crystal  symmetry  system  theory  remark  electron work function [eV]  experiment
Fe3PtPd2  P4/mmm  (110) surface, 3.8 Å film  DFT-PBE  -  4.7  -
InBP2(11-20)  No. 156  5.5 Å film  PBE+D3(BJ)  -  4.9  -
NiPdGe2(100)  No. 31  7.0 Å film  DFT-PBE  -  4.5  -
MoTaS4  No. 59  sheet, 2 layers  DFT (LDA)  -  6.2  -
NiRuGe2(001)  No. 11  18.9 Å film  DFT-PBE  -  4.5  -
CsCl-type CuSc(110)  -  4.6 Å film  optB86b-vdW  -  3.7  -
BiLi(110)  No. 123  7.1 Å film  DFT-PBEsol  -  4.2  -
Al4Ni3(001)  No. 12  4.5 Å film  DFT-PBEsol  -  4.5  -
Cu2NiPt(010)  No. 8  5.3 Å film  BLYP  -  4.2  -
ε-cobalt monosilicide(001)  -  13.2 Å film  DFT-PBEsol  -  4.6  CoSi (P213): work function 4.87 eV (polycrystal)
epsilon-hafnium dihydride(100)  -  6.9 Å film  PBE+SOC  -  3.1  -
Pd2GeSi(100)  No. 51  9.8 Å film  DFT-PBEsol  -  4.8  -
WV(100)  No. 65  7.7 Å film  DFT-PBE  -  4.0  -
CdAu  -  (11-20) film, about 8 Å thick, with In for the outermost Cd  DFT-PBE  -  4.2  -
FeB-type TiSi  Pnma  (001) surface, 5.0 Å film  DFT (r2SCAN)  -  4.3  -
NbC  P63/mmc  (10-10) surface, 9.6 Å film  DFT (LDA)  -  4.0  NbC (Fm-3m): work function 4.02 eV (298 K)
Zr3Hf(0001)  No. 194  7.6 Å film  DFT-PBEsol  -  4.4  -
platinum diarsenide(11-20)  No. 164  9.0 Å film  DFT-PBE  -  4.8  -
bcc molybdenum(111)  -  7.3 Å film  DFT-PBE  -  4.1  work function 4.3 eV (single crystal, (111) face, thermionic emission)
Al3CoTi2(110)  No. 99  8.2 Å film  RPBE  -  4.0  -
SbRhS4  -  substitutional Bi on the S site (Bi_S) (next to 3 Rh) in a sheet, 12.5% Bi  DFT-PBE  doubtful  5.2  -
nickel  -  (111) film, about 10 Å thick  DFT-PBEsol  -  5.2  -
face-centered cubic iridium(110)  -  4.1 Å film  r²SCAN+rVV10  -  4.8  work function 5.42 eV (single crystal, (110) face, recommended value from a review of measurements)
IrTiSi2(010)  No. 26  4.6 Å film  DFT (r2SCAN)  -  4.9  -